Calculated properties

* PdSe2Br6 in C2/m: HSEsol calculated energy gap 2.04 eV
* ZrSi₂S₆ in C222, orthorhombic: optB86b-vdW atomic volume 25.3 A^3/atom
* Li₄NaF₅ in C2/m, monoclinic: DFT (PBE) magnetic moment per atom 0.00 μ_B/atom
* LaNi3In6 in Pmmn: r2SCAN meta-GGA formation energy from the elements -0.37 eV/atom
* CuTe₂I in C222₁, orthorhombic: r2SCAN+D3 calculated energy gap 1.11 eV; vs experiment: CuTe2I (P21/c): optical gap 1.2 eV (single crystal, 298 K, spectral reflectance)
* CrFeRb₂F₆ in I4/mmm, tetragonal: r2SCAN+U atomic volume 15.1 A^3/atom
* TlK₅O₄ in Pmmn, orthorhombic: r2SCAN meta-GGA relative mass loss Δm/m0 for the first O₂ release step 3.4 %
* BaPS3 in P21/c: r2SCAN meta-GGA atomic volume 26.4 A^3/atom; vs experiment: volume 25.44 Å³/atom (diffraction)
* Ta₃GeC in Pnma, orthorhombic, nonmagnetic calculation: DFT (PBE) formation energy from the elements -0.43 eV/atom
* FeMn₂NiO₆ in R3, rhombohedral: r2SCAN meta-GGA volumetric mass density 5.55 g/cm3, E_compound − E_competing phases 25 meV per atom, cohesive energy Ec 5.07 eV/atom, N(EF) 0.53 per eV per atom
* Ir₁₁Er₃B₄ in P6/mmm, hexagonal: DFT (PBE) (remark: 4f levels left out) calculated energy gap 0.00 eV
* SrIr2In3 in P6/mmm, no spin: r2SCAN meta-GGA atomic volume 21.8 A^3/atom
* GeTeSe in Cc, monoclinic: r2SCAN+rVV10 volumetric mass density 5.04 g/cm3, E_compound − E_competing phases 22 meV per atom, cohesive energy Ec 3.24 eV/atom; vs experiment: GeTeSe (β): density 5.2 g/cm³ (after shock compression)
* AlU₅C₃ in R3̄m, rhombohedral: r2SCAN meta-GGA magnetic moment per atom 0.00 μ_B/atom
* AgCsF₂ in P4/mmm, tetragonal: r2SCAN meta-GGA volumetric mass density 4.68 g/cm3, E_compound − E_competing phases 74 meV per atom, cohesive energy Ec 3.30 eV/atom
* WCuRbS₄ in I4̄, tetragonal: r2SCAN+rVV10 atomic volume 24.9 A^3/atom
* delafossite ScAgO₂ in R3̄m, rhombohedral: DD-r2SCANH with spin-orbit coupling calculated energy gap 3.99 eV; vs experiment: optical gap 3.8 eV (powder, diffuse reflectance)
* TaPbSe₂ in P6̄m2, hexagonal: r2SCAN meta-GGA atomic volume 23.4 A^3/atom; vs experiment: volume 23.96 Å³/atom (diffraction)
* PSOF₇ in P1, triclinic, nonmagnetic calculation: r2SCAN+D4 volumetric mass density 2.42 g/cm3
* CuDyAs₂ in P4/nmm, tetragonal: r2SCAN meta-GGA volumetric mass density 8.42 g/cm3, E_compound − E_competing phases -30 meV per atom, N(EF) 0.19 per eV per atom
* AlNiMnMg in F4̄3m, cubic: r2SCAN meta-GGA largest site-resolved magnetic moment 3.73 μ_B, spontaneous magnetization 0.83 T, absolute DOS spin polarization at EF 100 %, energy of the lowest non-ferromagnetic order relative to the ferromagnetic state 214 meV per magnetic atom
* Eu₃O₃Br₂ in P4/nmm, tetragonal: DFT (PBE) volumetric mass density 6.16 g/cm3, E_compound − E_competing phases -9 meV per atom, cohesive energy Ec 4.89 eV/atom, N(EF) 2.00 per eV per atom
* Ho₄Sr₃O₉ in R3, rhombohedral: r2SCAN meta-GGA formation energy from the elements -3.53 eV/atom
* Fe₂RbS₃ in Cmcm, orthorhombic: r2SCAN meta-GGA volumetric mass density 3.36 g/cm3, E_compound − E_competing phases -41 meV per atom, cohesive energy Ec 4.09 eV/atom